{"compound": "Y6InBiO2 (yttrium indium bismuth oxide)", "space_group": "Fm-3m", "method": "LDA", "density of states N(E) averaged over approximately E_F ± 0.4 eV [states/eV per atom]": 0.777}
{"compound": "InGa6P5As2", "space_group": "R3m", "method": "PET-OMat-S (machine-learned potential)", "formation energy per atom [eV per atom]": -0.34}
{"compound": "Pt4NbW3 intermetallic", "space_group": "I4/mmm", "method": "PET-MAD-S 1.6 (machine-learned potential)", "formation energy per atom [eV per atom]": -0.33}
{"compound": "InAl2N3 (indium aluminum nitride)", "space_group": "I-4m2", "system": "uniaxial strain ε = +1.5% along [110]", "method": "r2SCAN", "unit-cell parameter a [Å]": 3.245, "c-axis length [Å]": 13.70, "D_calc [g/cc]": 4.856, "mean nearest-neighbor separation [Å]": 1.949, "shortest Al–neighbor distance in the first coordination shell [Å]": 1.908, "largest Al–ligand distance in the first coordination shell [Å]": 1.920}
{"compound": "ScN (scandium nitride)", "space_group": "R3m", "method": "r2SCAN", "D_calc [g/cc]": 3.404, "mean nearest-neighbor separation [Å]": 2.098, "unit-cell parameter a [Å]": 3.480, "c-axis length [Å]": 41.13, "mean Sc-site bond distance (CN = 4) [Å]": 2.107, "expt.": "ScN (cubic, Fm-3m): density = 4.21 g/cm³ (theoretical density)"}
{"compound": "Nb5Mo3 intermetallic", "space_group": "P4/mmm", "system": "+2% biaxial strain in (100), no Poisson relaxation", "method": "r2SCAN", "mean nearest-neighbor separation [Å]": 2.805, "shortest Mo–neighbor distance in the first coordination shell [Å]": 2.793, "largest Mo–ligand distance in the first coordination shell [Å]": 2.839}
{"compound": "Ga3AlPSb3", "space_group": "Cm", "method": "vdW-DF-cx", "remark": "doubtful: it includes the strain energy of another functional's geometry", "formation energy per atom [eV per atom]": -0.17}
{"compound": "NaAuTe", "space_group": "P63mc", "method": "HSE12s", "volume per atom [Å³ per atom]": 26.8, "expt.": "NaAuTe (P63/mmc): volume = 25.54 Å³/atom (diffraction)"}